First-principles data

1. rock-salt YbO: DFT (r2SCAN) average volume per atom 13.5 Å³ per atom; vs measured: volume = 14.35 Å³/atom (diffraction)